Simulation summary

AlPt2Sr2 (Immm, orthorhombic) | r2SCAN | K0: 67 GPa
CsRbMg2P2 (P4/nmm) | the study of doping limits (r2SCAN+rVV10, against HSE06's band edges) | p-type doping limit relative to the valence band maximum: -0.35 eV | n-type dopability limit below the conduction-band minimum (CBM): -0.34 eV | higher of the two doping limits, each measured into the gap from its band edge: -0.34 eV
AlOs4TaTiSc (P4/mmm, tetragonal) | r2SCAN | cell volume per atom: 15.1 A^3/atom
Ga12MgLa5Ba2 (R-3m, rhombohedral) | r2SCAN+rVV10 | cell volume per atom: 26.6 A^3/atom
TlIn2Ga2O6(AsO4) (R-3) | r2SCAN | crystallographic density Dx: 7.06 g/cc | formation energy with respect to competing phases: 91 meV/atom | cohesive energy of the solid: 4.31 eV atom⁻¹
Al15Lu17O48 (P-1, triclinic) | r2SCAN | shear modulus: 120 GPa | tensile modulus: 305 GPa
W6ZnO12 (R-3, rhombohedral) | r2SCAN | ΔEf: -1.95 eV atom⁻¹
Ga2BAs3 (Cmc21, orthorhombic), point defect H_i | the study of a defect (r2SCAN, against HSE06's band edges) | mid-gap defect formation energy in the most favourable chemical-potential limit: 1.69 eV
ReTi2Si (Fm-3m, cubic) | r2SCAN | crystallographic density Dx: 8.83 g/cc | formation energy with respect to competing phases: 240 meV/atom | cohesive energy of the solid: 5.86 eV atom⁻¹ | total DOS at the Fermi energy: 0.94 per eV per atom
tungsten digermanide(001) (I4/mmm, tetragonal) | r2SCAN | surface energy σ: 1.67 J/m2
Li2Si2O5 (Ccc2) | r2SCAN | cell volume per atom: 11.3 A^3/atom [measured: volume = 11.23 Å³/atom (293 K, diffraction)]
Be2SrBO4F (P31c, trigonal) | HSE06 | calculated band gap: 8.59 eV